DFT results

At the DFT-r2SCAN level, the neutral Au_{In} defect in Au₂InGa₂ [P6₃/mmc, #194] (30-atom cell) shows a mean outward relaxation of the nearest neighbours around the defect of -0.010 Å and a maximum atomic displacement in the host lattice of 0.042 Å.
According to GFN1-xTB (tight binding), Sn3Si4 [R3m] has a C44 of 21.71 GPa.
At the DFT-PBE level, the Sn_{Ga} defect (site 1 of 2) in InGa₂Bi₃ [P3m1, #156] (25% Sn) shows a density of states N(E) averaged over approximately E_F ± 0.4 eV of 0.250 states/eV per atom.
In the lab, YInO3 (hexagonal, P63cm) shows a static permittivity of 10 (298 K, impedance analysis). At the DFT-PBEsol level, YInO₃ (yttrium indium oxide) [R32, #155] shows a static dielectric constant ε_0 of 14.6.
Experiment gives the (110) surface of InP (F-43m) an ionisation energy of 5.69 eV ((110) face, photoelectric threshold). According to HSE06@PBE, the (110) surface of zinc-blende InP [F-43m] (8.3 Å film) has an ionization potential (IP) of 5.62 eV.
Experiment gives FeTe (P4/nmm) a work function of 4.43 eV (film, 10 layers, (001) face, UPS). According to PBE+D3(BJ), a 2D form of tetragonal iron(II) telluride (1 layer) has a work function of 4.18 eV.
According to DFT-r2SCAN, a (110)-oriented TiRuO₄ surface [I4₁md, #109] (9.3 Å film) has a density of states N(E) averaged over approximately E_F ± 0.2 eV of 0.530 states/eV per atom.
According to CHGNet 0.3.0 (machine-learned potential), a (100)-oriented TaVO₄ surface [Cmmm, #65] (13.1 Å film) has an E_surf of 0.95 J/m².
According to DFT-PBEsol, Cd₂MnS₃ [Imm2, #44] has a lowest zone-centre optic mode frequency (negative when imaginary) of 50.68 cm-1.
At the DFT (LDA) level, a (001)-oriented film of NiGe (nickel germanide) (about 12 Å thick, with Al for the outermost Ge) shows a work function of 4.16 eV.
According to WC, BaSrCa₂F₈ [P2/m, #10] (remark: doubtful: it includes the strain energy of another functional's geometry) has an energy of mixing ΔE_mix (reference states: BaCaF₄ and SrCaF₄, both in space group R-3m) of 5.236 meV per atom.
According to DFT (LDA), Sc₂AlInN₄ [Pmmm, #47] has an electron effective mass m* of 0.26 m_e.
At the DFT-r2SCAN level, a (110)-oriented PdSn₄ surface [Ccce, #68] (5.6 Å film) shows an E_surf of 0.49 J/m².
At the PBE+D3(BJ) level, a (100)-oriented Si₂CGe surface [P-4m2, #115] (15.6 Å film) (remark: doubtful: it includes the strain energy of another functional's geometry) shows an E_surf of 0.69 J/m².
At the MACE-MPA-0+D3(BJ) (machine-learned potential) level, Zn substituting for In in InGa3Se4 [P3m1] (1 in 4) shows a substitution energy of 0.24 eV.
At the DFT-PBEsol level, Ta substituting for W (site 1 of 2) in TiW4Ru5 [P4/mmm] (12.5% Ta) shows a density of states N(E) averaged over approximately E_F ± 0.4 eV of 0.877 states/eV per atom.
At the DFT-PBEsol level, a (10-10)-oriented hcp palladium surface (9.4 Å film) shows a mean nearest-neighbor separation of 2.654 Å, a height difference between the highest and lowest nuclei in the film of 6.941 Å and a shortest interatomic distance d_min of 2.654 Å.
According to DFT-PBE, TiNbGe₄ [F222, #22] has an average volume per atom of 16.3 Å³/atom.
According to optB86b-vdW, Ti₂CN [R-3m, #166] has a computed VBM–CBM gap of 0.00 eV.
According to DFT-r2SCAN, Al₄PAs₃ [Amm2, #38] has an electron effective mass m* of 0.30 m_e.
At the PET-OMat-S (machine-learned potential) level, the neutral Ti_{Si} defect (site 1 of 2) in HfTiSi₂O₈ [I-4m2, #119] (36-atom cell, from the pure elements) shows an E_form of -0.03 eV.
According to MACE-MPA-0 (machine-learned potential), a sheet of Ge4Te3S has a mixing enthalpy ΔH_mix with respect to GeS and GeTe in the same 2D structure of 10.71 meV per atom.
At the DFT-PBEsol level, vanadium on the tin site (site 2 of 2) in SnC (tin carbide) [P6₃mc, #186] (under +0.8% of biaxial strain in the (0001) plane, 25% V) shows a cell parameter a of 3.585 Å, a c-axis lattice parameter of 11.00 Å, a ⟨d_NN⟩ (dopant site, 4-fold coordination) of 2.057 Å and a change in average atomic volume of -5.151 %.
At the DFT-PBE level, a (11-20)-oriented K₂ClBr surface [R-3m, #166] (6.8 Å film) (remark: doubtful: it includes the strain energy of another functional's geometry) shows an E_surf of 0.25 J/m².